Calculations on TaYO4 (Cmmm) with DFT (PBE) yield a hole mass (harmonic mean over directions) of 2.426 m_e, a shear modulus (Hill average) of 78.52 GPa, a Young's modulus (Hill average) of 204.4 GPa, a Poisson's ratio (Hill average) of 0.302 and a longitudinal speed of sound in a polycrystal of 6.364 km/s. Experiment gives TaYO4 (P2/c) a Young's modulus of 182 GPa (film, nanoindentation).
Calculations on Al2GaN2P (P21) (uniaxial [100] strain of +2%) with GLLB-SC (remark: doubtful) yield a hole mass (harmonic mean over directions) of 0.573 m_e.
With PBE+D3, we obtain for a 2D slab of Bi2SrO4 a hole mass (harmonic mean over directions) of 2.548 m_e.
With DFT-LDA, we obtain for ordered Mg0.375Zn0.625O (Pm) (uniaxial [001] strain of -2%) a hole mass (harmonic mean over directions) of 0.731 m_e, an energy relative to the unstrained cell of 1.717 meV/atom and a uniaxial stress, positive in tension of -2.252 GPa.
Calculations on GeSn2N4 (Pm) with LAK (remark: doubtful) yield a hole mass (harmonic mean over directions) of 1.884 m_e.
With DFT (PBE), we obtain for a 2D slab of Ge2PBr (+2.4% uniaxial strain along the shortest lattice vector, other dimensions fixed) a hole mass (harmonic mean over directions) of 0.327 m_e, an energy relative to the unstrained cell of 3.561 meV/atom and a uniaxial stress, positive in tension of 2.162 N/m.
Calculations on monoclinic HfO2 with DFT (PBEsol) (remark: doubtful) yield a hole mass (harmonic mean over directions) of 2.571 m_e.
With DFT (PBE), we obtain for a 2D slab of ordered GeSe0.25S1.75 (at the lattice parameters of Sn4SeS7) a hole mass (harmonic mean over directions) of 1.988 m_e.
With DFT (PBEsol), we obtain for BiOBr (Pnma) ((001) biaxial strain, ε = +2.25%) a hole mass (harmonic mean over directions) of 1.062 m_e, an energy relative to the unstrained cell of 5.599 meV/atom and a mean in-plane stress, positive in tension of 1.750 GPa.
With DFT (PBE), we obtain for ScYLa2O6 (P3m1) (remark: doubtful) a hole mass (harmonic mean over directions) of 3.986 m_e.
Calculations on HfGeSi2O8 (Pm) ((010) biaxial strain, ε = -1.5%) with DFT (PBEsol) yield a hole mass (harmonic mean over directions) of 1.545 m_e, an energy relative to the unstrained cell of 6.625 meV/atom and a mean in-plane stress, positive in tension of -7.396 GPa.
Calculations on Li8GeO6 (R-3) ((0001) biaxial strain, ε = +1.6%) with DFT (PBEsol) (remark: doubtful) yield a hole mass (harmonic mean over directions) of 1.367 m_e.
With DFT (PBEsol), we obtain for Al3P2As (P3m1) (+3.38% shear, axes [11-20] and [1-100]) a hole mass (harmonic mean over directions) of 0.317 m_e, an energy relative to the unstrained cell of 3.607 meV/atom and a shear stress of 1.613 GPa.
With r2SCAN meta-GGA, we obtain for SnSi2C3 (Cm) a hole mass (harmonic mean over directions) of 0.439 m_e.
Calculations on Bi2Se3 (Pnma) (at p = 6 GPa) with DFT-LDA yield a hole mass (harmonic mean over directions) of 0.461 m_e. When Bi2Se3 (R-3m) at ambient pressure is measured, the hole mass is 0.12 m_e.
Calculations on AgLi4F5 (R-3m) with DFT (PBE) (remark: doubtful) yield a hole mass (harmonic mean over directions) of 3.784 m_e.
Calculations on GaB2N2P (P3m1) with DFT-LDA yield a hole mass (harmonic mean over directions) of 0.377 m_e.
With PBEsol+D3, we obtain for ZnTe a hole mass (harmonic mean over directions) of 0.162 m_e. Experimentally, it has a hole mass of 0.6 m_e (zincblende).
With DFT (PBE), we obtain for In3Sc4N7 (R-3m) (R-3m-type order, 43% pairs of dissimilar atoms) a hole mass (harmonic mean over directions) of 0.426 m_e and an energy relative to the R3m order of 10.63 meV/atom.
With r2SCAN meta-GGA, we obtain for GaAlZnSe4 (I-4) a hole mass (harmonic mean over directions) of 0.404 m_e.
Calculations on monoclinic NaOH ((001) in-plane biaxial strain of +2%, no out-of-plane cell relaxation) with DFT (PBEsol) (remark: doubtful) yield a hole mass (harmonic mean over directions) of 1.310 m_e.
With DFT (PBE), we obtain for Zr2HfS5Se (P3m1) a hole mass (harmonic mean over directions) of 0.296 m_e.
Calculations on CaMg2PBi (P3m1) with DFT (PBEsol) yield a hole mass (harmonic mean over directions) of 0.204 m_e, a shear modulus (Hill average) of 30.27 GPa, a Young's modulus (Hill average) of 74.83 GPa, an elastic constant C11 of 87.37 GPa and an elastic constant C12 of 34.75 GPa.
Calculations on ordered Ba0.5Ca0.5SnO3 (Amm2) (at the lattice parameters of BaCaTi2O6) with r2SCAN meta-GGA yield a hole mass (harmonic mean over directions) of 1.194 m_e.
With DFT (PBE), we obtain for LiYOTe (P3m1) a hole mass (harmonic mean over directions) of 0.354 m_e.
With DFT (PBE), we obtain for Ta2ScLaSe8 (Cm) a hole mass (harmonic mean over directions) of 2.435 m_e.
Calculations on AuKS (Cmcm) (uniaxial [001] strain of -2.4%) with LDA (VWN) yield a hole mass (harmonic mean over directions) of 0.807 m_e.
Calculations on SnNb2Pb3O9 (Pm) with DFT (PBEsol) (remark: doubtful) yield a hole mass (harmonic mean over directions) of 1.823 m_e.
With DFT (PBEsol), we obtain for dolomite-type CaB2SnO6 (at p = 6 GPa) a hole mass (harmonic mean over directions) of 2.337 m_e.
Calculations on ScGa2AlO6 (R3) with r2SCAN meta-GGA (remark: doubtful) yield a hole mass (harmonic mean over directions) of 2.063 m_e.
With PBE+D3(BJ), we obtain for Mg2Cd2Se3Te (Cm) (remark: doubtful) a hole mass (harmonic mean over directions) of 0.364 m_e.
Calculations on AlScLa2O6 (I4/m) ((001) in-plane biaxial strain of +3%, no out-of-plane cell relaxation) with DFT (PBEsol) (remark: doubtful) yield a hole mass (harmonic mean over directions) of 1.013 m_e.